First-principles data

r2SCANh predicts that Cu2GaAlOSe3 (P1, No. 1) has a volume of 19 Å³ per atom. DFT-PBEsol gives CsNaMg2AsP (Imm2) a volume of 27 Å³ per atom. HSE03 gives PbSnSSe (R-3m, No. 166) a volume of 27 Å³ per atom. DFT (LDA) predicts that rock-salt NaBr (Fm-3m) (at 1.5 GPa) has a volume of 23 Å³ per atom. Experimentally, NaBr (Fm-3m) at ambient pressure has a volume of 26.65 Å³/atom (305 K, diffraction). DFT-PBEsol gives Cd2ZnSTe2 (Imm2, No. 44) a volume of 29 Å³ per atom. DFT-r2SCAN gives Si6GeCSn4 (C2, No. 5) (+2.4% equibiaxial strain in (001)) a volume of 23 Å³ per atom. DFT-r2SCAN predicts that Ga2AlNP2 (Imm2) (-2% biaxial strain in the (001) plane) has a volume of 16 Å³ per atom. DFT-PBEsol predicts that TaSi2 (Cmcm) has a volume of 15 Å³ per atom. Measurements on TaSi2 (P6422) find a volume of 14.47 Å³/atom (diffraction).